Computed values

According to PBEsol+DMFT, the palladium gallium oxide PdGaO2 in R-3m has a maximum long-time d-shell magnetic moment in the paramagnetic phase of 0.085 μ_B, a max. d-shell μ_inst of 0.884 μ_B and a ratio of the quasiparticle effective mass to the band mass of 1.281.
At the PBEsol level, the Mg-Ir-Ni-In compound Mg4IrNiIn2 in P-6m2 (remark: without LO-TO splitting) shows a top zone-centre optical mode of 302 cm^-1.
At the PBEsol level, the Nb-Ag compound Nb8Ag in I4/mmm (ε_biax = +1% in the (001) plane, all other strains zero) shows a lowest ω_opt(Γ) (< 0 if imaginary) of 100.5 cm^-1.
At the r2SCAN level, CuAgAl2Se2Te2 in P1 (remark: without LO-TO splitting) shows a top zone-centre optical mode of 351 cm^-1.
At the LDA level, CsRbAg2Te2 in P-3m1 shows a cell volume per atom of 32.9 Å3/atom.
At the HSE06+D3 level, the beryllium sulfide BeS in P-3m1 (biaxially strained by -3% in the (0001) plane) shows a cell volume per atom of 14.9 Å3/atom.
At the MS1 level, ordered Mg0.5Zn0.5SiN2 in I-4 shows a cell volume per atom of 10.4 Å3/atom.
At the LDA level, the Ta-Ru compound Ta5Ru in Cmmm shows an average DOS within approximately ±0.2 eV of the Fermi level of 0.797 states/eV per atom.
According to HSEsol+SOC, the Ag-In compound Ag3In in P6_3/mmc has an average DOS within approximately ±0.2 eV of the Fermi level of 0.297 states/eV per atom.
At the r2SCAN+SOC level, CaMg2Ga2N4 in Cm shows a heat of formation of -0.83 eV/atom.
According to PET-OMat-S (machine-learned potential), Al3P2N in I-4m2 has a lowest ω_opt(Γ) (< 0 if imaginary) of 127.4 cm^-1.
According to MACE-MPA-0+D3(BJ) (machine-learned potential), MgSiPSb in I212121 has a lowest ω_opt(Γ) (< 0 if imaginary) of 80.17 cm^-1.
At the PET-OMAD-S (machine-learned potential) level, the Lu-Pt-Pd compound Lu2PtPd in Fm-3m shows a cell volume per atom of 19.4 Å3/atom.
At the r2SCAN+D4 level, Cs2Rb3AgO2Te in Pmm2 (remark: doubtful) shows a me* of 0.63 m₀.
According to SevenNet-0 (machine-learned potential), Ge2N2O in Cmc21 has a cell volume per atom of 14.3 Å3/atom. In experiments on it, the volume is 13.68 Å³/atom (diffraction).
According to r2SCAN, the potassium gold bromide K5AuBr4 in C2/m has a direction-averaged hole mass mh (harmonic mean) of 2.885 m₀.